First-principles data

With DFT-r2SCAN, we obtain for Heusler SnFe₂Ti ((001) biaxial strain, ε = -2.4%) a strain energy Es of 21.41 meV atom⁻¹ and a direction-averaged in-plane stress σip (positive for tension) of -10.62 GPa.
Calculations on trigonal SnGaSrH (space group #156) with DFT (LDA) yield a volume of 20.5 A^3/atom. When it is measured, the volume is 22.59 Å³/atom (diffraction).
With SevenNet-l3i5 (machine-learned potential), we obtain for Hf3AuZn2 (space group P-3m1) an elastic constant C11 of 180.4 GPa, an elastic constant C12 of 107.8 GPa, an elastic constant C13 of 85.86 GPa, an elastic constant C33 of 190.7 GPa and an elastic constant C44 of 17.53 GPa.
Calculations on tetragonal Zn₅S₂Se₃ (space group #119) with DFT-r2SCAN yield a computed lowest direct bandgap of 1.950 eV. Experimentally, ZnS0.4Se0.6 (alloy, F-43m) has a band gap of 2.83 eV (film, optical transmittance).